Calculated properties

formula & symmetry & case & method & remark & calculated band gap [eV] & expt. \\
\hline
manganese palladium oxide MnPd$_{2}$O$_{6}$ & No. 162 & 2D form, 2 layers & HSE12 & - & 3.38 & - \\
ordered Al$_{0.8}$Ga$_{0.2}$P$_{0.6}$As$_{0.4}$(010) slab & No. 8 & 3.9 Å film & HSE06 & - & 2.85 & - \\
Ta5WMo6 & Immm & (001) surface, 6.8 Å film & PBEsol & - & 0.00 & - \\
yttrium selenide Y$_{3}$Se$_{2}$ & No. 167 & - & HSE06 & - & 0.00 & - \\
AgTlO2 & R-3m & (11-20) surface, 3.4 Å film & HSE06 & - & 1.88 & - \\
Y$_{2}$SSe$_{2}$ & No. 160 & - & TASK & - & 3.12 & - \\
tin(0001) slab & No. 194 & 3.8 Å film, hydrogen-capped & WC & - & 0.60 & bulk Sn (α, Fd-3m): band gap = 0.0 eV (0 K) \\
palladium nickel silicide Pd$_{3}$NiSi$_{4}$ & No. 6 & - & TASK & - & 0.00 & - \\
Sc-Pd-Zn-In compound Sc$_{2}$Pd$_{4}$ZnIn & No. 166 & - & HSE06 & - & 0.00 & - \\
europium silver copper germanide EuAgCuGe$_{2}$ & No. 22 & - & HSE06 & - & 0.00 & - \\
La3NOS2 & C2/m & - & HISS+SOC & - & 3.35 & - \\
Ta-Nb-Cr-Ru compound TaNbCrRu & No. 99 & - & PBEsol+SOC & - & 0.00 & - \\
Y2ZrCo2 & Immm & - & optPBE-vdW & - & 0.00 & - \\
hafnium iridium silicide Hf$_{2}$IrSi$_{2}$ & - & (100)-oriented film, about 8 Å thick (on the ordered crystal's own axes), with Co for the outermost Ir & PBEsol & - & 0.00 & - \\
gadolinium ruthenium oxide GdRuO$_{4}$ & No. 14 & (001) facet, 10.8 Å film & r2SCAN & not the ground state; doubtful & 0.36 & - \\
CrMoCN(11$\bar{2}$0) slab & No. 156 & 5.6 Å film & HSE06 & - & 0.00 & - \\
vanadium palladium carbide V$_{2}$Pd$_{2}$C & No. 166 & - & HSE06 & - & 0.00 & - \\
Ba-Au-Bi compound BaAu$_{3}$Bi$_{3}$ & No. 176 & - & HSE06 & - & 0.00 & - \\
zinc diarsenide(001) slab & No. 96 & 9.7 Å film & HSE06 & - & 1.77 & bulk ZnAs2 (P21/c): band gap = 0.98 eV (300 K, exciton line in transmission plus binding energy) \\
CaMgS2 & - & (001) film, about 8 Å thick (on the ordered crystal's own axes) & HISS & - & 4.63 & - \\
Ag$_{2}$SiSe$_{3}$(010) slab & No. 14 & 3.4 Å film & HSE06 & - & 2.78 & - \\
molybdenum aluminum germanide MoAlGe & No. 42 & - & PBEsol & - & 0.00 & - \\
strontium manganese zirconium nitride SrMnZrN$_{3}$ & - & (110)-oriented film, about 9 Å thick (on the ordered crystal's own axes), with Pb for the outermost Sr & HSE06 & - & 0.86 & - \\
Mn-Fe compound MnFe$_{8}$ & No. 139 & (110) facet, 11.8 Å film & SOGGA & - & 0.00 & - \\
lithium barium niobium nitride Li$_{3}$Ba$_{2}$NbN$_{4}$ & No. 15 & - & RS-DDH & - & 3.67 & - \\
InGa4As5 & I-4m2 & (100) surface, 8.1 Å film & r2SCAN & - & 1.22 & Ga0.8In0.2As (alloy, F-43m): band gap = 1.13 eV (film, 300 K, direct, epitaxial single crystal on (100) GaAs, n = 1e17 to 1e18 cm-3, electroreflectance) \\
Sc-Zr-Ru-Ag compound ScZrRuAg & No. 99 & - & LDA & - & 0.00 & - \\
ordered CdS$_{0.2}$Se$_{0.4}$Te$_{0.4}$ & No. 8 & - & HSE06 & - & 1.31 & - \\
YbCuSb & P63mc & - & PBEsol & - & 0.00 & - \\
ilmenite-type SnTiO$_{3}$ & - & 2D form, 2 layers & MS2 & - & 1.46 & bulk SnTiO3 (R-3): band gap = 1.82 eV (powder, diffuse reflectance) \\
BaSrZnP2 & Cmc21 & (100) surface, 4.2 Å film & HSE06 & - & 1.49 & - \\
Pt-Cu compound Pt$_{3}$Cu & No. 166 & (11$\bar{2}$0) facet, 4.1 Å film & optPBE-vdW & - & 0.00 & - \\